Calculated properties

Al4N3P (Amm2) | vdW-DF2 (remark: without LO-TO splitting) | ω$_{max}$(Γ): 626 cm-1
BaSi2 (P4332), at 3 GPa | r²SCAN | calculated E$_{gap}$: 0.15 eV; vs experiment: BaSi2 (Pnma) at ambient pressure: band gap = 1.24 eV (diffuse reflectance)